DFT results

With LDA, we obtain for Hg₆ZnS₇ in I4̄m2, tetragonal (at 1 GPa) a V/N of 23.5 Å3/atom.

Calculations on AlB₄N₅ in R3m, rhombohedral (+1% biaxial strain in the (10-10) plane) with PBEsol yield a V/N of 6.9 Å3/atom.

Calculations on SnGeSi2O8 in Pm with SevenNet-l3i5 (machine-learned potential) yield a V/N of 9.5 Å3/atom.

Measurements on ZrO2 (Pca21) find a volume of 11.28 Å³/atom (diffraction). Calculations on ZrO₂ in Pca2₁, orthorhombic with PET-MAD-S 1.6 (machine-learned potential) yield a V/N of 11.4 Å3/atom.

Calculations on Ba2HfTaO6 in P4/mmm with PET-MAD-S 1.6 (machine-learned potential) yield a V/N of 14.1 Å3/atom.

With PBEsol, we obtain for Ga₆SbBi₅ in Cm, monoclinic a V/N of 31.1 Å3/atom.

With PBEsol, we obtain for AgIn2Sn2 in I4mm (-2.25% biaxial strain in the (001) plane) a V/N of 23.8 Å3/atom.

Calculations on LaNiAl in Pnma, orthorhombic with PBE yield a V/N of 20.0 Å3/atom.

Calculations on FeCoPd₂ in Pmmm, orthorhombic with SevenNet-0 (machine-learned potential) yield a V/N of 13.6 Å3/atom.

Calculations on Na₂AuNbO₄ in P6̄m2, hexagonal with PBE yield a V/N of 15.5 Å3/atom.

Calculations on Ga2PAs in F-43m with PBEsol yield a V/N of 21.3 Å3/atom.

With PBE, we obtain for In3GaTe2Se2 in F222 (+0.5% biaxial strain in the (100) plane) a V/N of 30.4 Å3/atom.

With PBE, we obtain for ordered W₀.₇₅Mo₀.₂₅O₃ in R3̄, rhombohedral (-1% biaxial strain in the (11-20) plane) a V/N of 13.8 Å3/atom.

With MACE-MPA-0+D3(BJ) (machine-learned potential), we obtain for CdInAlO4 in R3m (-0.8% biaxial strain in the (11-20) plane) a V/N of 12.3 Å3/atom.

With r2SCAN+D3(BJ), we obtain for TaSSe in R3m, rhombohedral a V/N of 20.7 Å3/atom.

In experiments on HfO2 (P21/c), the volume is 11.53 Å³/atom (diffraction). With MACE-MPA-0+D3(BJ) (machine-learned potential), we obtain for rutile HfO₂ a V/N of 12.6 Å3/atom.